CsNiCl3-type RbCoCl3: theory against experiment

Lattice constant a
- lab: 6.999 Å (hexagonal, CsNiCl3 type, single crystal, single-crystal X-ray diffraction)
- lab: 6.93 Å (1.5 K, neutron powder diffraction)
- calculated, HSE06 hybrid DFT: 7.127 Å

Lattice constant c
- lab: 5.951 Å (1.5 K, neutron powder diffraction)
- calculated, HSE06 hybrid DFT: 6.04 Å